We ran HSE on Ca2Cd3Se4Te (Cm) (+2.25% [100] uniaxial strain, lateral dimensions fixed) (remark: without LO-TO splitting) and found that its ω_max(Γ) is 196 cm^-1. When Mg2ZrCu (I4/mmm) is calculated with GGA-PBEsol, the heat of formation is -0.07 eV/atom. We ran r²SCAN on Zr3Cu4Si2 (P-62m) (lattice fixed to that of Zr3Cu4Ge2) and found that its density of states within about 0.2 eV of the Fermi energy is 0.366 states/eV per atom. When Cd3Al3Sb3SO2 (Cm) is calculated with r2SCAN-L, the calculated electronic band gap is 0.00 eV. When W2Mo2S7Se (P3m1) (+0.75% isotropic strain within the (0001) plane) is calculated with PET-OMAD-S+D3(BJ) (machine-learned potential) (remark: without LO-TO splitting), the ω_max(Γ) is 459 cm^-1. When Zr2VC3 (Immm) is calculated with GGA-PBEsol, the heat of formation is -0.66 eV/atom. When SrLa (P-3m1) is calculated with r²SCAN, the heat of formation is 0.08 eV/atom. We ran optB88-vdW on Ti2NbSb (P4/mmm) and found that its lowest optical phonon frequency at Γ (imaginary shown as negative) is 128.5 cm^-1. When LaGaAl (P-6m2) is calculated with GGA-PBEsol, the compression modulus is 69 GPa. When A15 V3Sn (-0.5% uniaxial strain parallel to [110]) is calculated with r²SCAN, the mass per unit volume is 7.506 g/cm^3, the ⟨d_NN⟩ is 2.539 Å, the minimum first-shell coordination distance d_min of Sn is 2.757 Å, the maximum distance from Sn to its first-shell neighbors is 2.760 Å and the mean transverse strain ε_trans is 0.224 %. We ran GGA-PBEsol on Ga4B2N4AsP (Cm) and found that its cell volume per atom is 11.8 Å³/atom. We ran GGA-PBEsol on Hg2Zn4S3Te3 (P3m1) and found that its calculated electronic band gap is 0.00 eV. We ran r2SCAN+D3(BJ)-ATM on K3NaMoWO8 (P3m1) (+1% uniaxial strain along [11-20]) and found that its cell volume per atom is 16.8 Å³/atom. We ran PET-OMAD-S (machine-learned potential) on stannite-type Cu2CdSnS4 (remark: without LO-TO splitting) and found that its ω_max(Γ) is 336 cm^-1. We ran vdW-DF-cx on TlSiTe3 (P-31m) and found that its compression modulus is 36 GPa. We ran GGA-PBEsol on CsKTe (P4/nmm) and found that its Debye temperature Θ_D from the average sound velocity is 120.1 K. When Ga3AlP2As2 (P3m1) is calculated with r²SCAN, the lowest optical phonon frequency at Γ (imaginary shown as negative) is 53.97 cm^-1, the ⟨ε_∞⟩ is 9.489 and the n_∞ (orientational average) is 3.080. We ran GGA-PBEsol on BaSn2Te3 (P-3m1) and found that its compression modulus is 41 GPa. When HfNb2WP4 (Pmm2) is calculated with OFR2, the density of states within about 0.2 eV of the Fermi energy is 0.341 states/eV per atom. When Ru2Pt3Ag (P4/mmm) is calculated with r²SCAN, the mass per unit volume is 16.55 g/cm^3, the ⟨d_NN⟩ is 2.696 Å, the length of lattice vector a is 2.734 Å, the lattice parameter c is 12.02 Å and the average nearest-neighbor distance at the 12-coordinate Pt site is 2.768 Å. When MoP (P-6m2) (+1.5% isotropic strain within the (11-20) plane) is calculated with GGA-PBEsol (remark: without LO-TO splitting), the ω_max(Γ) is 399 cm^-1. As measured, unstrained MoP (P-6m2) has a highest zone-centre phonon of 409 cm⁻¹ (single crystal, Raman at room temperature). We ran PBEsol+D3 on ordered Mg0.5Zn0.5Se (R3m) and found that its calculated minimum direct band gap is 1.551 eV. We ran DFT-LDA on Nb2VC3 (P4/mmm) and found that its density of states within about 0.4 eV of the Fermi energy is 0.486 states/eV per atom. When CaSnC4N4S4 (C2) is calculated with HSE, the calculated minimum direct band gap is 3.825 eV.